DFT results

Q: What does r²SCAN give for Au16 Mo1 Y15 (space group Fm3̄m)?
A: The ρ is 10.45 g/cm^3, the decomposition energy ΔE_d (compound minus competing phases) is 109 meV/atom, the E_coh is 4.63 eV/atom and the D(E_F) is 0.47 per eV per atom.

Task: estimate the learned potential, on a structure that it relaxed and DFT didn't result for the (112) surface of Ta2Ni3Ru3 (space group Pmmm).
Answer: MLIP adsorption energy of CO at the MLIP-relaxed geometry, without DFT relaxation -1.98 eV

Task: estimate the r2SCAN+rVV10 result for Cu3 Ge1 S4 (space group I4̄2m).
Answer: V/N 17.7 A^3/atom
When Cu3 Ge1 S4 (C2/c) is measured, the volume is 28.57 Å³/atom (296 K, diffraction).

Task: estimate the r2SCAN with the RPA's correction result for a neutral O monovacancy (V_O) in cubic lanthanum aluminate (space group Pm3̄m).
Answer: O vacancy formation energy with RPA correction 6.94 eV

Q: What does r²SCAN give for Ir1 Sb1 Zr1 (space group F4̄3m)?
A: The shear modulus G is 77 GPa and the Young modulus is 199 GPa.

Q: What does r2SCAN+rVV10 give for In3 Mn1 Rh4 (space group P4/mmm)?
A: The maximum atomic magnetic moment μ_max is 4.11 μB, the saturation magnetic polarisation J_s is 0.44 T, the absolute value of the spin polarization at E_F is 1 % and the energy of the lowest non-ferromagnetic order relative to the ferromagnetic state is 31 meV per magnetic atom.

Task: estimate the r²SCAN result for Cd2 N4 Si1 Sn1 (space group Pmn2₁).
Answer: ΔE_f -0.26 eV/atom

Q: What does r²SCAN give for Ga1 Sc4 Tc1 (space group P2₁/m)?
A: The ρ is 4.80 g/cm^3, the decomposition energy ΔE_d (compound minus competing phases) is -1 meV/atom, the E_coh is 4.58 eV/atom and the D(E_F) is 0.45 per eV per atom.

Q: What does r²SCAN give for weberite-type Sm₃TaO₇ (space group C222₁)?
A: The ρ is 7.95 g/cm^3 and the decomposition energy ΔE_d (compound minus competing phases) is -28 meV/atom.

Q: What does r²SCAN give for a (010)-oriented Pd5 Sb3 Tl1 surface (space group Cmcm)?
A: The surface energy σ is 0.70 J/m².

Task: estimate the r2SCAN+rVV10 result for the (203) surface of Sc3InS (space group Pnma).
Answer: work function 3.48 eV

Task: estimate the r²SCAN result for the (010) surface of Pr2Zr3O8Cl2 (space group Pbcn).
Answer: surface energy σ 0.62 J/m²

Q: What does r²SCAN give for Cu2 Sc5 (space group I4/mmm)?
A: The bulk modulus K is 70 GPa.

Task: estimate the HSE result for BeGeAsP (space group I212121).
Answer: calculated band gap 1.37 eV

Q: What does the study of adsorption in HSE06+D4 (starting from r2SCAN's structures) give for a (100)-oriented Cu2 Ge1 Hg1 S2 Se2 surface (space group C2)?
A: The HSE06-D4 adsorption energy of CO is -0.54 eV.

Q: What does HSE06+D3 give for Mg2Ga2Se4S (space group P-3m1)?
A: The calculated band gap is 1.77 eV.